DFT results

compound; symmetry; case; functional; remark; result; measured
Zr₂P₂O; #12; -; HISS; -; computed energy band gap 0.00 eV; -
TaWRu₄Rh₂; #123; -; hybrid DFT (HSE06); -; computed energy band gap 0.00 eV; -
CdBi₂HfO₆; #146; with the lattice vectors of MgBi₂HfO₆; DFT (r2SCAN); -; static k value 33.3; -
NbS; Cm; -; DFT (r2SCAN); -; average volume per atom 16.7 Å3/atom; NbS (P-6m2): volume = 15.55 Å³/atom (diffraction)
SrMgSb; #139; -; SevenNet-0+D3(BJ) (machine-learned potential); without LO-TO splitting; highest optical phonon frequency at Γ 173 cm-1; -
RbAgSb₂S₄; #5; -; MACE-MPA-0 (machine-learned potential); -; ΔEf -0.44 eV atom⁻¹; -
Y₂RuPtZn; #44; -; DFT (r2SCAN); without LO-TO splitting; highest optical phonon frequency at Γ 223 cm-1; -
MgScPt₂Ga₂; #164; -; DFT (r2SCAN); -; "mean density of states in a window of roughly ±0.2 eV centred on EF 0.404 states/eV per atom; directionally averaged bare plasma frequency 6.275 eV; in-plane Drude plasma frequency 6.326 eV; c-axis Drude plasma frequency 6.172 eV; direction-averaged resistivity scaling figure of merit (ρ0λ) 10.29 10⁻¹⁶ Ω m²; ρλ figure of merit for basal-plane transport 10.20 10⁻¹⁶ Ω m²"; -
A15 V3Au; Pm-3n; -1.6% biaxial strain in the (110) plane; PET-MAD-S 1.6 (machine-learned potential); -; average volume per atom 14.0 Å3/atom; unstrained V3Au (Pm-3m): volume = 15.57 Å³/atom (diffraction)
Cd₅OSe₄; #119; -; hybrid DFT (HSE06); -; computed direct band gap 1.204 eV; -
BaAg₂O₂; #141; -; DD-r2SCANH; -; computed energy band gap 3.55 eV; -
β-gallium sesquioxide; -; biaxially strained by -4.5% in the (001) plane; PET-OMAD-S (machine-learned potential); -; average volume per atom 10.0 Å3/atom; unstrained Ga2O3 (C2/m): volume = 10.44 Å³/atom (273 K, diffraction)
BaLaAgS₃; #63; -; hybrid DFT (HSE06); -; ΔEf -1.88 eV atom⁻¹; -
silicon monotelluride (SiTe); #36; biaxially strained by -1% in the (010) plane; r2SCAN+D3(BJ); -; "strain energy per atom 1.845 meV atom⁻¹; mean in-plane stress σ∥ (positive = tensile) -1.041 GPa"; -
SrZn₂As₂; #139; -; PBEsol+D3; -; mean density of states in a window of roughly ±0.2 eV centred on EF 0.021 states/eV per atom; -
Au₂Cu₃In; #187; -; SevenNet-l3i5 (machine-learned potential); -; average volume per atom 16.2 Å3/atom; -
Ag₂CdSnS₄; #6; -; DFT (r2SCAN); -; average volume per atom 24.8 Å3/atom; -
Ti₅Zr; #189; -; SCAN+rVV10; -; computed energy band gap 0.00 eV; -
HfNiAl₅; #123; -; PET-OMat-S (machine-learned potential); -; bulk modulus 107 GPa; -
Cd₃PBrI₂; #6; -; r2SCAN+SOC; -; computed energy band gap 1.70 eV; -
RaMg2S2O; Immm; -; DFT (LDA); doubtful: it includes the strain energy of another functional's geometry; ΔEf -2.01 eV atom⁻¹; -
YZrP₂; #123; -; hybrid DFT (HSE06); doubtful: it includes the strain energy of another functional's geometry; ΔEf -1.64 eV atom⁻¹; -
gallium orthoniobate (GaNbO₄); #12; biaxially strained by -0.75% in the (001) plane; DFT (r2SCAN); -; "lattice parameter along the a axis 12.40 angstrom; cell length b 3.766 angstrom; c-axis lattice parameter 6.657 angstrom; density 5.087 g/cm³; average nearest-neighbor distance 1.878 angstrom; distance from oxygen to the closest atom in its first coordination shell 1.795 angstrom"; GaNbO4 (C2/m): a = 12.66, b = 3.792, c = 6.615 Å (diffraction, on the paper's own axes)
YSc₂In₃Te₆; #12; -; DFT-PBEsol; -; lowest zone-center optical phonon frequency (negative if imaginary) 47.71 cm-1; -
K2LiAlH6; Fm-3m; at 4.5 GPa; DFT-PBEsol; without LO-TO splitting; highest optical phonon frequency at Γ 1579 cm-1; -
Er₂AsO₂; #139; -; DFT-PBEsol; -; total magnetic moment per atom 1.18 μ_B/atom; -
YGa; #63; -; DFT-PBEsol; -; "lowest zone-center optical phonon frequency (negative if imaginary) 98.00 cm-1; λep 0.424; conduction-electron mean free path at room temperature 3.382 nm"; -
Ba2SrB2O6; C2/m; -; DFT-PBEsol; without LO-TO splitting; highest optical phonon frequency at Γ 1219 cm-1; -
NaAgZnSiTe₄; #82; -; DFT-PBEsol; -; "elastic constant C44 0.93 GPa; highest zone-center phonon frequency of the computed cell 344.8 cm-1; polycrystalline Poisson's ratio ν (Hill average) 0.448"; -
magnesium monoxide (MgO); #225; -; DFT (r2SCAN); -; static k value 9.7; static permittivity = 10 (cubic)
Hf3CuZn2; P4/mmm; -; WC; -; mean density of states in a window of roughly ±0.2 eV centred on EF 0.901 states/eV per atom; -
Ni2In-type MnCoGe; -; -; hybrid DFT (HSE06); without LO-TO splitting; highest optical phonon frequency at Γ 269 cm-1; -